{"formula": "Li5NiMn2O8", "sg": "C2/m, no. 12", "xc": "Boltzmann equation in r²SCAN+U", "remark": "without scattering by spins", "κ_L,max/κ_L,min at room temperature from the r²SCAN+U phonon BTE": 1.68, "lattice thermal conductivity along the least conductive direction at room temperature (BTE, r2SCAN+U) [W/(m K)]": 3.34, "isotropically averaged lattice contribution to the thermal conductivity at room temperature (DFT+U, r2SCAN functional) [W/(m K)]": 4.56}
{"formula": "FePS", "sg": "P21/c, no. 14", "xc": "r²SCAN", "incompressibility [GPa]": 170}
{"formula": "CuAsO4", "sg": "Cmcm, no. 63", "xc": "r²SCAN", "G [GPa]": 59, "Young's modulus E [GPa]": 146}
{"formula": "CdSiP2", "sg": "I-42d, no. 122", "xc": "Boltzmann equation in r²SCAN+rVV10", "anisotropy factor κ_lat(max)/κ_lat(min) at room temperature from the BTE with the r2SCAN meta-GGA": 1.10, "smallest eigenvalue of the κ_L tensor at room temperature (r2SCAN-BTE) [W/(m K)]": 12.07, "mean fractional phonon linewidth ⟨Γ/ω⟩ at room temperature from vdW-corrected r²SCAN [%]": 0.8, "direction-averaged lattice contribution to the thermal conductivity at room temperature from Boltzmann transport theory at the r2SCAN level [W/(m K)]": 12.84, "expt.": "thermal conductivity 13.6 W/(m K) (295 K)"}
{"formula": "Ag2HgSiSeS3", "sg": "Cm, no. 8", "case": "(001) facet", "xc": "r²SCAN", "surface formation energy [J m⁻²]": 0.3}
{"formula": "Cu2MoSe4", "sg": "I-42m, no. 121", "xc": "r²SCAN+rVV10", "incompressibility [GPa]": 30}
{"formula": "YSc2Rh", "sg": "Pnma", "case": "(100) surface", "xc": "learned potential, on a structure that it relaxed and DFT didn't", "MLIP adsorption energy of O (MLIP-relaxed structure, no DFT relaxation) [eV]": -3.69}
{"formula": "CuGa5S8", "sg": "P-42m, no. 111", "xc": "r²SCAN", "formation energy per atom [eV per atom]": -0.8}
{"formula": "Fe2Al3", "sg": "I4/mmm, no. 139", "xc": "r²SCAN", "net magnetization [Bohr magnetons per atom]": 0.0}
{"formula": "BiFe(BO3)2", "sg": "R-3, no. 148", "xc": "r²SCAN+U", "net magnetization [Bohr magnetons per atom]": 0.0}
{"formula": "BaLaGaO4", "sg": "P212121, no. 19", "xc": "HSE", "mean atomic volume [Å³/atom]": 15, "expt.": "volume 15.42 Å³/atom (diffraction)"}
{"formula": "K2ZnSe2", "sg": "Ibam", "xc": "AMSET without the carriers' screening of phonons (r²SCAN's bands fitted to HSE06's, with spin-orbit coupling)", "AMSET hole drift mobility at T = 600 K [cm²/(V s)]": 1, "AMSET power factor S²σ at optimal hole doping at 600 K [μW/(cm K²)]": 1.8, "Seebeck coefficient calculated with AMSET at 600 K and a hole concentration of 10¹⁹ cm⁻³ [μV/K]": 527, "p-type zT_max at 600 K for an assumed κ_lat": 0.10, "AMSET hole mobility along the second-best axis at 600 K [cm²/(V s)]": 1, "hole POP scattering rate at 600 K (undoped crystal) [per ps]": 755.3}